DFT results

When beta-Ag₂Te (+1.5% biaxial strain parallel to (001)) is calculated with PET-OMat-S (machine-learned potential), the volume per atom is 23.8 Å^3/atom. Experiment gives unstrained Ag2Te (P21/c) a volume of 22.56 Å³/atom (297 K, diffraction).